Simulation summary

compound	space group	case	method	calculated Eg (direct) [eV]	lab value
Ag2BaSe2	I41/amd, tetragonal	-	HSE06	2.856	-
BeMg3O4	I-42m	-	MS-PBEl	4.388	-
Pb4SSeTe2	Pmm2, orthorhombic	-	LC-ωPBE	4.557	-
Zn5Cd2Se7	R3m, rhombohedral	-	HSE12s	1.949	-
WCa3O6	P21/c, monoclinic	applied [100]–[010] shear of +0.75%	DD-r2SCANH	5.905	-
CsAgBr2	R-3m	on the lattice of RbAgBr2	HSE12s	4.048	-
Cs2GeSeTe	P21/m	-	DD-RSH-CAM	2.226	-
Al2PSb	R3m, rhombohedral	at a pressure of 1 GPa	WC	0.412	-
K2ThCu2S4	C2/m	-	HSE06	1.957	band gap 2.17 eV (optical measurement)
ZnHgSe2	P3m1, trigonal	-	r2SCAN0	1.421	-
In2S3	R-3c, rhombohedral	(10-10) in-plane biaxial strain of +1%	DD-r2SCANH	1.880	unstrained In2S3 (β, I41/amd): smallest direct gap 2.0 eV (300 K, optical)
HgTl2SiSe4	I-42m, tetragonal	applied [110]–[001] shear of +3.6%	MS2	0.994	-
BaMgS2O8	R-3	+2.4% biaxial strain in the (10-10) plane	r2SCAN	6.845	-
Cu2SiSe3	Cc, monoclinic	-	HSE06	1.493	-
PdKCsH2	I4mm, tetragonal	-	PBEsol	1.228	-
Al3NPAs	Imm2, orthorhombic	uniaxial strain ε = +1% along [010]	LAK	1.090	-
ScYSrTe4	P2/m, monoclinic	(001) in-plane biaxial strain of +0.8%	DD-RSH-CAM	1.563	-
YTeF	P-6m2, hexagonal	-	PBEsol	0.592	-
InSbO3	R3m, rhombohedral	-	M06-HF	11.15	-
Rb2ZnCl4	I4/mmm	-	WC	3.527	-
H	Pa-3	at 4 GPa	rSCAN	10.10	H2 (P63/mmc) at ambient pressure: band gap 14.5 eV (vacuum-ultraviolet absorption)
In2Ga3P4Sb	Imm2, orthorhombic	-	HSE06	0.840	-
scheelite SrWO4	I41/a	+1.6% uniaxial strain along [110]	HSE06	6.034	-
Sc2AsPSe8	P1, triclinic	in the unit cell of Au2AsPSe8	HSE06+D3(BJ)	0.759	-